Simulation summary

r²SCAN gives ScNiZn₂ in No. 225 (remark: doubtful: it includes the strain energy of another functional's geometry) a formation energy of -0.32 eV per atom.
RPBE predicts that TaMn₂ in No. 194 has a formation energy of -0.19 eV per atom. Experiment gives it a formation enthalpy of -43 kJ/mol (give or take 0.026, by direct synthesis calorimetry).
MACE-MPA-0+D3(BJ) (machine-learned potential) predicts that sulvanite-type copper niobium selenide has a formation energy of -0.44 eV per atom.
r2SCAN+rVV10 predicts that VPdTe2S2 in P2/m (remark: doubtful: it includes the strain energy of another functional's geometry) has a formation energy of -0.45 eV per atom.
WC gives wurtzite GaN in P63mc (remark: doubtful: it includes the strain energy of another functional's geometry) a formation energy of -0.58 eV per atom. In the lab, it shows a formation enthalpy of -0.817 eV/atom (standard heat of formation extracted from N2 equilibrium pressure curve, equilibrium N2 pressure).
rev-vdW-DF2 gives MoC in P63/mmc (remark: doubtful: it includes the strain energy of another functional's geometry) a formation energy of -0.07 eV per atom. As measured, MoC (phase not stated) has a formation enthalpy of -28.5 kJ/mol (298.15 K).
PET-OMat-S (machine-learned potential) predicts that NaLiP₂Se₄ in No. 8 has a formation energy of -0.46 eV per atom.
PET-MAD-S 1.6 (machine-learned potential) gives WMoSe₂S₂ in No. 156 (remark: doubtful: it includes the strain energy of another functional's geometry) a formation energy of -0.80 eV per atom.
PBE gives ordered Hf₀.₅Zr₀.₅O₂ in No. 12 a formation energy of -3.43 eV per atom.
MACE-MPA-0 (machine-learned potential) gives FeCo₂Ni₃ in No. 10 a formation energy of -0.02 eV per atom.
r²SCAN predicts that Hf₂Si₃C₅ in No. 156 has a formation energy of -0.24 eV per atom.
PET-OMAD-S (machine-learned potential) predicts that SnGeSiN4 in I212121 has a formation energy of -0.36 eV per atom.
MACE-MPA-0 (machine-learned potential) gives zinc-blende boron nitride a formation energy of -1.27 eV per atom. As measured, it has a formation enthalpy of -266.8 kJ/mol (cubic (c-BN), 298 K, fluorine combustion calorimetry).
PBE gives ordered Au₂Sb₀.₇₅As₀.₂₅ in No. 99 (remark: doubtful: it includes the strain energy of another functional's geometry) a formation energy of 0.08 eV per atom.
PBEsol gives HfZrTi₂O₈ in No. 115 a formation energy of -3.27 eV per atom.
LDA gives Hf2Li in I4/mmm a formation energy of 0.15 eV per atom.